{"compound": "BaCaOSe", "space_group": "P63mc", "method": "r²SCAN", "crystallographic density Dx [g/cm^3]": 4.091, "mean nearest-neighbor separation [Å]": 2.439, "cell length a [Å]": 4.385, "c lattice constant [Å]": 13.28, "average nearest-neighbor distance at the 3-coordinate Se site [Å]": 2.818}
{"compound": "ZrIr2Zn", "space_group": "P4/mmm", "method": "PBEsol", "minimum optical phonon frequency ω_min at the Γ point (imaginary modes negative) [cm⁻¹]": 122.1, "phonon-limited basal-plane resistivity at 300 K [micro-ohm cm]": 10.43, "phonon-limited electrical resistivity ρc at 300 K [micro-ohm cm]": 6.966, "λep": 0.125, "electronic MFP λe (T = 300 K) [nm]": 26.01}
{"compound": "Al3PAs2", "space_group": "No. 25", "method": "PBEsol", "remark": "without LO-TO splitting", "highest-frequency Γ mode without LO–TO splitting [cm⁻¹]": 427}
{"compound": "yttrium thallium selenide (YTlSe3)", "space_group": "No. 160", "method": "HSE06+D3(BJ)", "calculated min. direct gap [eV]": 1.098, "mh* (harmonic average over directions) [mₑ]": 0.488}
{"compound": "CaZn2 intermetallic", "space_group": "No. 227", "method": "HSE12s", "average volume per atom [Å³/atom]": 21.1}
{"compound": "tetragonal strontium hafnate", "system": "+4.5% (100) biaxial strain, out-of-plane dimension fixed", "method": "r²SCAN", "strain energy Es [meV atom⁻¹]": 64.21, "average of the two in-plane principal stresses (tension taken as positive) [GPa]": 14.97}
{"compound": "lanthanum yttrium carbide (LaY3C8)", "space_group": "No. 71", "method": "PBEsol", "longitudinal wave velocity of the polycrystalline aggregate [km/s]": 5.860, "isotropic aggregate VS [km/s]": 2.787, "θD from the mean sound velocity [K]": 385.0}
{"compound": "Cu2In2S3Te", "space_group": "No. 5", "system": "strained +2.4% in shear between [100] and [010]", "method": "mBJ", "calculated band-gap energy [eV]": 0.62}
{"compound": "C2BiO3", "space_group": "No. 12", "system": "-2.4% (100) biaxial strain", "method": "HSE06+D3", "cell length a [Å]": 10.30, "b-axis length [Å]": 7.718, "c lattice constant [Å]": 4.209, "crystallographic density Dx [g/cm^3]": 5.599, "mean nearest-neighbor separation [Å]": 1.539, "shortest Bi nearest-neighbour distance [Å]": 2.120}
{"compound": "Tl2HSeBr", "space_group": "No. 11", "system": "+1.2% (001) biaxial strain", "method": "PBEsol", "remark": "without LO-TO splitting", "highest-frequency Γ mode without LO–TO splitting [cm⁻¹]": 2215}
{"compound": "W4Mo intermetallic", "space_group": "No. 69", "system": "uniaxial strain ε = +2.4% along [010]", "method": "r²SCAN+SOC", "average DOS within approximately ±0.2 eV of the Fermi level [states/eV per atom]": 0.413}
{"compound": "potassium sodium antimonide (K2NaSb)", "space_group": "No. 216", "method": "mBEEF", "mh* (harmonic average over directions) [mₑ]": 0.487}
{"compound": "B8P5Sb3", "space_group": "Pm", "method": "PBEsol", "remark": "without LO-TO splitting", "highest-frequency Γ mode without LO–TO splitting [cm⁻¹]": 812}
{"compound": "chalcopyrite lithium gallium selenide", "method": "TASK", "mh* (harmonic average over directions) [mₑ]": 0.579}
{"compound": "Mg2BrI3", "space_group": "Pm", "system": "+3% uniaxial strain along [010], other dimensions held", "method": "LDA", "minimum optical phonon frequency ω_min at the Γ point (imaginary modes negative) [cm⁻¹]": 63.32}
{"compound": "wurtzite boron phosphide", "system": "+1.5% (10-10) biaxial strain", "method": "r²SCAN0", "calculated min. direct gap [eV]": 4.324, "strain energy Es [meV atom⁻¹]": 7.354, "average of the two in-plane principal stresses (tension taken as positive) [GPa]": 6.957, "experiment": "BP (F-43m): smallest direct gap 4.25 eV (film, photo- and electroreflectance)"}
{"compound": "indium gallium aluminum antimonide (InGa2AlSb4)", "space_group": "No. 160", "method": "r²SCAN", "cell length a [Å]": 4.419, "c lattice constant [Å]": 43.37, "crystallographic density Dx [g/cm^3]": 5.219, "mean nearest-neighbor separation [Å]": 2.679}
{"compound": "hafnium zirconium hydride (Hf3ZrH8)", "space_group": "No. 139", "method": "r²SCAN", "average DOS within approximately ±0.4 eV of the Fermi level [states/eV per atom]": 0.190, "highest Γ-point phonon frequency of the simulation cell [cm⁻¹]": 1407, "energy of mixing ΔE_mix (reference states: ZrH2 and HfH2, both in space group I4/mmm) [meV atom⁻¹]": -1.235}
{"compound": "La2SeF2Cl2", "space_group": "R-3m", "system": "+2.4% uniaxial strain along [1-100], other dimensions held", "method": "rVV10", "strain energy Es [meV atom⁻¹]": 4.878, "σ_uniaxial (tensile > 0) [GPa]": 2.751}
{"compound": "ScZrNi2", "space_group": "Fm-3m", "method": "SevenNet-l3i5 (machine-learned potential)", "Voigt–Reuss–Hill shear modulus [GPa]": 29.72, "VRH-averaged elastic modulus E [GPa]": 82.36, "C11 [GPa]": 167.0, "C12 [GPa]": 96.62, "C44 [GPa]": 26.55, "Poisson's ratio (Voigt–Reuss–Hill average)": 0.386}
{"compound": "Mg5AsP7", "space_group": "No. 8", "method": "r²SCAN+D4", "effective mass of electrons [mₑ]": 0.27}
{"compound": "La2YMg intermetallic", "space_group": "No. 47", "method": "AM05", "average DOS within approximately ±0.2 eV of the Fermi level [states/eV per atom]": 1.188, "average band velocity magnitude at EF [10⁵ m/s]": 2.532}
{"compound": "Ta7Mo", "space_group": "P4/mmm", "method": "MS-B86bl", "average DOS within approximately ±0.2 eV of the Fermi level [states/eV per atom]": 1.198}
{"compound": "Mg2SnGeP4", "space_group": "No. 82", "method": "r²SCAN+rVV10", "remark": "doubtful: it includes the strain energy of another functional's geometry", "formation energy [eV/atom]": -0.39}
{"compound": "Mo2WAl intermetallic", "space_group": "No. 225", "system": "lattice parameters set to Ti2WAl values", "method": "PBEsol", "average DOS within approximately ±0.2 eV of the Fermi level [states/eV per atom]": 0.877, "average band velocity magnitude at EF [10⁵ m/s]": 4.262, "direction-averaged Drude plasma frequency [eV]": 5.626, "ρ0λ averaged over transport directions [10⁻¹⁶ Ω m²]": 7.744}
{"compound": "NiAs-type ScTe", "space_group": "P63/mmc", "system": "-1% biaxial strain in the (11-20) plane", "method": "MACE-MPA-0 (machine-learned potential)", "remark": "without LO-TO splitting", "highest-frequency Γ mode without LO–TO splitting [cm⁻¹]": 191}
{"compound": "VIr2Zn intermetallic", "space_group": "No. 123", "method": "PET-MAD-S 1.6 (machine-learned potential)", "Voigt–Reuss–Hill shear modulus [GPa]": 87.00, "VRH-averaged elastic modulus E [GPa]": 231.4, "C11 [GPa]": 341.7, "C12 [GPa]": 172.4, "C13 [GPa]": 191.8, "C33 [GPa]": 259.4}
{"compound": "Mg4ZnS2Se3", "space_group": "No. 44", "system": "-1.5% (001) biaxial strain", "method": "PBEsol", "calculated band-gap energy [eV]": 2.41}
{"compound": "HfSi", "space_group": "P63/mmc", "method": "LDA", "remark": "doubtful: it includes the strain energy of another functional's geometry", "formation energy [eV/atom]": -0.10, "experiment": "HfSi (Pnma): formation enthalpy -34 kcal/mol (298 K, listed as formation energy)"}
{"compound": "SnCl4 (tin tetrachloride)", "space_group": "No. 215", "method": "r²SCAN+D3(BJ)", "calculated min. direct gap [eV]": 3.437}
{"compound": "ZrSn2Te6", "space_group": "P-31m", "method": "rVV10", "minimum optical phonon frequency ω_min at the Γ point (imaginary modes negative) [cm⁻¹]": 28.62}
{"compound": "LiGaO2 (lithium gallate)", "space_group": "No. 141", "method": "HSE06", "calculated band-gap energy [eV]": 5.24, "experiment": "LiGaO2 (Pna21): band gap 5.2 eV"}